DFT results

| formula | space group | case | lab value | theory | remark | result |
|---|---|---|---|---|---|---|
| SrTlO<sub>6</sub>Cl | #149 | - | - | DFT (r2SCAN) | doubtful: two programs disagree under PBEsol | m<sub>h</sub>* (harmonic average over directions) 5.803 m₀ |
| MgPtNiIn | #216 | at 8 GPa | - | PET-OMat-S (machine-learned potential) | - | average volume per atom 15 Å³/atom |
| Sc<sub>6</sub>Co<sub>3</sub>AsP<sub>2</sub> | #5 | at 7.5 GPa | - | DFT (r2SCAN) | - | maximum distance from Sc to its first-shell neighbors 2.805 Å; ΔV/V -5.701 % |
| 1T-titanium(IV) selenide | - | at 0.5 GPa | TiSe2 (trigonal, P-3m1) at ambient pressure: C33 39 GPa (single crystal, inelastic neutron scattering), C44 14.3 GPa (single crystal, inelastic neutron scattering) | rVV10 | - | C13 20.05 GPa; C33 55.54 GPa; C44 15.57 GPa; Poisson's ratio (Voigt–Reuss–Hill average) 0.255 |
| LiFeS2 | I-42d | - | - | DFT (r2SCAN) | - | net magnetic moment μ 0.0 Bohr magnetons per atom |
| HfTiZr<sub>2</sub>Ta<sub>4</sub>Ge<sub>4</sub> | #99 | +2% uniaxial strain along [100] | - | PET-MAD-S 1.6 (machine-learned potential) | - | average volume per atom 18 Å³/atom |
| VRhAuZn | #119 | - | - | BEEF-vdW | - | N(E) within ~0.2 eV of E<sub>F</sub> 0.956 states/eV per atom; mean magnitude of the group velocity on the Fermi surface 2.154 10⁵ m/s; DOS spin polarization near E<sub>F</sub> 60.59 %; largest on-site spin moment 1.304 μB |
| Pb<sub>5</sub>SnSe<sub>6</sub> | #164 | +3% uniaxial strain along [0001] | - | GFN1-xTB (tight binding) | - | strain energy 3.660 meV atom⁻¹; stress along the uniaxial loading direction (positive for tension) 1.586 GPa |
| V<sub>3</sub>Ta<sub>5</sub> | #123 | +2% biaxial strain in the (001) plane | - | DFT (r2SCAN) | - | N(E) within ~0.2 eV of E<sub>F</sub> 1.593 states/eV per atom; direction-averaged in-plane stress σ<sub>ip</sub> (positive for tension) 4.352 GPa |
| Rb<sub>2</sub>CoF<sub>4</sub> | #139 | spins ferromagnetic | - | DFT-LDA | - | calculated band gap 0.0 eV |
| manganese disulphide | #164 | +2.4% biaxial strain in the (0001) plane | - | rev-vdW-DF2 | - | net magnetic moment μ 1.0 Bohr magnetons per atom |
| IrNi<sub>7</sub>Ge<sub>4</sub> | #164 | - | - | DFT (r2SCAN) | - | average volume per atom 12 Å³/atom |
| NiCu4 | I4/mmm | - | - | DFT (PBEsol) | - | average volume per atom 11 Å³/atom |
| Cs<sub>6</sub>OSe<sub>2</sub> | #164 | at 1 GPa | - | DFT-LDA | - | m<sub>h</sub>* (harmonic average over directions) 0.974 m₀ |
| mercury oxide | #154 | - | HgO (Pnma): band gap 2.2 eV (at an unstated temperature) | DFT-LDA | - | calculated band gap 1.3 eV |
| CsPo | #55 | +3% biaxial strain in the (001) plane | - | DFT (PBEsol) | - | electron effective mass 0.64 m₀ |
| θ-aluminium oxide | #12 | - | - | DFT (PBEsol) | doubtful: the differences between the cells may be largely numerical noise or rounding | electron effective mass 0.37 m₀ |
| C<sub>2</sub>H<sub>7</sub>NS | #9 | - | - | r2SCAN+rVV10+SOC | - | m<sub>h</sub>* (harmonic average over directions) 1.296 m₀ |
| PbSbAsO<sub>6</sub> | #149 | - | - | DFT-LDA | - | average volume per atom 13 Å³/atom |
| Ba<sub>2</sub>IrScO<sub>6</sub> | #225 | - | - | DFT-LDA | doubtful: a missing or small moment may come from starting with too little spin, or none | net magnetic moment μ 0.0 Bohr magnetons per atom |
| Al2CuGeO5 | P3m1 | - | - | r2SCAN+rVV10 | - | ΔH<sub>f</sub> -2.0 eV atom⁻¹ |
| BiAlO3 | R3m | - | - | hybrid DFT (HSE06) | - | onset of the high-absorption region (α ≥ 10/μm) 4.830 eV; R(589 nm) 14.27 %; refractive index at 589 nm 2.214; extinction coefficient k at 589 nm 0.000; refractive index at 193 nm 2.795; extinction coefficient k at 193 nm 1.026 |
| In2B2Sb3As | P3m1 | - | - | DFT-LDA | - | N(E) within ~0.2 eV of E<sub>F</sub> 0.192 states/eV per atom |
| Mo<sub>4</sub>MnGaSe<sub>8</sub> | #216 | -1% biaxial strain in the (111) plane | - | DFT (PBEsol) | - | unit-cell parameter a 10.40 Å; mass density 6.739 g/cm^3; mean distance to the closest neighbouring atom 2.365 Å; minimum first-shell distance around Mo 2.417 Å; maximum distance from Mo to its first-shell neighbors 2.423 Å; ε<sub>⊥</sub> (normal to the (111) plane) 1.061 % |
| Ti<sub>2</sub>AgAl<sub>3</sub> | #194 | - | - | PET-OMat-S (machine-learned potential) | - | C44 57.72 GPa; Poisson's ratio (Voigt–Reuss–Hill average) 0.251; v<sub>L</sub> (polycrystal) 6.501 km s⁻¹; speed of sound (shear waves, polycrystal) 3.750 km s⁻¹; Θ<sub>D</sub> (elastic) 487.4 K |
| SbBPAs | #160 | - | - | r2SCAN+rVV10 | - | ΔH<sub>f</sub> 0.0 eV atom⁻¹ |
| ScInS<sub>2</sub> | #194 | +1% biaxial strain in the (10-10) plane | - | hybrid DFT (HSE06) | doubtful | electron effective mass 0.42 m₀ |
| Eu<sub>2</sub>H<sub>3</sub>Cl | #164 | +2.4% biaxial strain in the (0001) plane, other dimensions held | - | GAM | - | net magnetic moment μ 2.3 Bohr magnetons per atom |
| alpha-rhombohedral elemental boron | - | +0.8% biaxial strain in the (11-20) plane | unstrained B (β-rhombohedral, R-3m): electron mass 4.5 m_e | DFT-LDA | doubtful | electron effective mass 0.74 m₀ |
| Cd<sub>2</sub>WMoN<sub>4</sub> | #187 | - | - | AM05 | - | average volume per atom 11 Å³/atom |
| Ba2PbScTi2O9 | P-3m1 | - | - | DFT-LDA | - | N(E) within ~0.4 eV of E<sub>F</sub> 0.555 states/eV per atom |
| Li<sub>2</sub>BaSiSTeSe<sub>2</sub> | #8 | - | - | hybrid DFT (HSE06) | - | calculated lowest direct band-gap energy E<sub>dir</sub> 2.515 eV |